Simulation summary

Within r²SCAN, Ga4SrO7 (No. 15) (remark: or more) is found to have an effective hole mass mh* along the direction of largest mass of 50 mₑ.
Hf2NaN3 (No. 139) was studied in r²SCAN, where its effective hole mass mh* along the direction of largest mass equals 1.132 mₑ and its splitting between the top two valence bands at the VBM equals 0.00 eV.
Within r²SCAN, NaNbSe2 (P63/mmc) is found to have an effective hole mass mh* along the direction of largest mass of 0.94 mₑ, a splitting between the top two valence bands at the VBM of 0.86 eV, a minimum energy separation to the next conduction band for states near the CBM of 0.56 eV and a smallest energy separation to the next band among states near the valence band maximum of 0.54 eV.
HfGeTe4 (No. 36) was studied in r2SCAN+rVV10, where its effective hole mass mh* along the direction of largest mass equals 0.88 mₑ, its splitting between the top two valence bands at the VBM equals 0.30 eV, its minimum energy separation to the next conduction band for states near the CBM equals 0.00 eV, its smallest energy separation to the next band among states near the valence band maximum equals 0.20 eV, its abs(Ec↑ − Ec↓) equals 0.00 eV and its absolute VBM offset between spin channels equals 0.00 eV.
Within r²SCAN, NiAs-type BaO (P63/mmc) is found to have an effective hole mass mh* along the direction of largest mass of 1.83 mₑ, a splitting between the top two valence bands at the VBM of 0.86 eV, a minimum energy separation to the next conduction band for states near the CBM of 1.81 eV and a smallest energy separation to the next band among states near the valence band maximum of 0.42 eV.
Within r2SCAN+rVV10, BaPb3Se4 (I4/mmm) is found to have an effective hole mass mh* along the direction of largest mass of 0.23 mₑ, a splitting between the top two valence bands at the VBM of 0.33 eV, a minimum energy separation to the next conduction band for states near the CBM of 0.11 eV, a smallest energy separation to the next band among states near the valence band maximum of 0.14 eV and a larger of the average electron and hole effective masses of 0.21 mₑ.
hexagonal GaTe (P63/mmc) was studied in r2SCAN+rVV10, where its effective hole mass mh* along the direction of largest mass equals 0.95 mₑ, its splitting between the top two valence bands at the VBM equals 1.01 eV, its minimum energy separation to the next conduction band for states near the CBM equals 0.60 eV, its smallest energy separation to the next band among states near the valence band maximum equals 0.91 eV and its larger of the average electron and hole effective masses equals 0.30 mₑ. In the lab, GaTe (C2/m) shows a hole mass of 0.6 m_e (single crystal, density-of-states mass from a fit to Hall data).
Within r2SCAN+rVV10, Al2S3 (R-3c) is found to have an effective hole mass mh* along the direction of largest mass of 1.15 mₑ, a splitting between the top two valence bands at the VBM of 0.24 eV, a minimum energy separation to the next conduction band for states near the CBM of 0.52 eV and a smallest energy separation to the next band among states near the valence band maximum of 0.00 eV.